Formula; Symmetry; Case; Functional; Volume [Å³ per atom]; measured
hexagonal TaNbN2; P-6, No. 174; -; DFT-PBE; 11.5; -
tetragonal Pb3Cd3S2Se4; P4mm, No. 99; biaxially strained by +0.8% in the (110) plane; DFT (r2SCAN); 26.0; -
hexagonal InTe; P6_3/mmc, No. 194; -; DFT (LDA); 33.4; InTe (Fm-3m): volume 29.22 Å³/atom (diffraction)
cubic InSrH3; Pm-3m, No. 221; -; PET-OMat-S (machine-learned potential); 15.4; -
InAl2; I4/mmm; at 4 GPa; revPBE; 19.2; -
orthorhombic Cr4Ru3CoPb4; Imm2, No. 44; -; DFT-PBE; 18.9; -
CuIn5S8; F-43m; -; DFT-PBE; 23.2; -
tetragonal TiWRu2; P4/mmm, No. 123; -; MS2; 14.3; -